monoclinic Bi5LaO9 (space group Cm) | r2SCAN+rVV10 | bulk modulus B 56 GPa
M-Nb2O5 | r2SCAN | bulk modulus B 173 GPa
hexagonal GaCuZr (space group P6_3/mmc) | r2SCAN | bulk modulus B 129 GPa
cubic CoTi2 (space group Fd-3m) | r2SCAN | bulk modulus B 146 GPa
orthorhombic HgGeS (space group Pmmn) | r2SCAN+rVV10 | bulk modulus B 23 GPa
tetragonal MoGdO4 (space group I4_1/amd) | r2SCAN+U | bulk modulus B 130 GPa
WO3 (space group Pm-3m) | r2SCAN | bulk modulus B 256 GPa [experiment: WO3 (P21/c): bulk modulus 27 GPa]
tetragonal ordered GeTe0.8Se0.2 (space group I4/mmm) | r2SCAN+rVV10 | bulk modulus B 57 GPa [experiment: GeTe0.8Se0.2 (alloy, R3m): bulk modulus 45 GPa (synchrotron powder XRD in a diamond anvil cell)]
tetragonal Ti3Ba4O10 (space group I4/mmm) | r2SCAN | bulk modulus B 139 GPa
tetragonal spinel Mn2CuO4 | r2SCAN+U | bulk modulus B 161 GPa [experiment: Mn2CuO4 (Fd-3m): bulk modulus 198 GPa]
PdHfF6 (space group Fm-3m) | r2SCAN | bulk modulus B 83 GPa
tetragonal TiSr3O5 (space group I4/mcm) | r2SCAN | bulk modulus B 83 GPa
CoPd (space group Cmcm) | r2SCAN | bulk modulus B 191 GPa
rhombohedral Ge4As2Te7 (space group R-3m) | r2SCAN+rVV10 | bulk modulus B 39 GPa
rhombohedral Ge3As2Se6 (space group R-3m) | r2SCAN+rVV10 | bulk modulus B 45 GPa
rhombohedral TaLiO3 (space group R-3c) | r2SCAN | bulk modulus B 165 GPa [experiment: TaLiO3 (trigonal, R3c): bulk modulus 126.36 GPa (298 K, Hill average of measured adiabatic single-crystal elastic constants)]
orthorhombic HfC2N4 (space group Pbcn) | r2SCAN | bulk modulus B 18 GPa
orthorhombic ordered Sn0.25Ge0.75Te (space group Pmmm) | r2SCAN+rVV10 | bulk modulus B 53 GPa [experiment: Sn0.25Ge0.75Te (alloy, R3m): bulk modulus 34 GPa (resonant ultrasound spectroscopy at room temperature)]
cubic Ir2Th (space group Fd-3m) | r2SCAN | bulk modulus B 216 GPa
orthorhombic Sn2AuSr (space group Cmcm) | r2SCAN | bulk modulus B 54 GPa
monoclinic Mn2As2O7 (space group C2/m) | r2SCAN+U | bulk modulus B 109 GPa
cubic TiS2 (space group Fd-3m) | r2SCAN | bulk modulus B 54 GPa [experiment: TiS2 (P-3m1): bulk modulus 45.9 GPa]
trigonal ordered Ba1.5Sr0.5SnO3 (space group P-3m1) | r2SCAN | bulk modulus B 62 GPa
tetragonal SmAsSe (space group P4/nmm) | r2SCAN (remark: In frozen waves, with the same functional and other k-points, the mode nearest to the one at 254i cm⁻¹ lies at 225i, so that frequency is doubtful) | bulk modulus B 82 GPa
Zr6Ir7Ga16 (space group Fm-3m) | r2SCAN | bulk modulus B 167 GPa
hexagonal Co6ZrGe6 (space group P6/mmm) | r2SCAN | bulk modulus B 186 GPa
BaYAlS4 (space group P21/m) | r2SCAN+rVV10 | bulk modulus B 44 GPa
Ba3Ta2O8 (space group R-3m) | r2SCAN | bulk modulus B 71 GPa
Zr3SnO4F6 (space group Fm-3m) | r2SCAN | bulk modulus B 174 GPa
orthorhombic Ta6BaO16 (space group Amm2) | r2SCAN | bulk modulus B 206 GPa
tetragonal MoFeO4Cl (space group P4/nmm) | r2SCAN+U+rVV10 | bulk modulus B 34 GPa
tetragonal InBa2O3Br (space group P4/nmm) | r2SCAN | bulk modulus B 50 GPa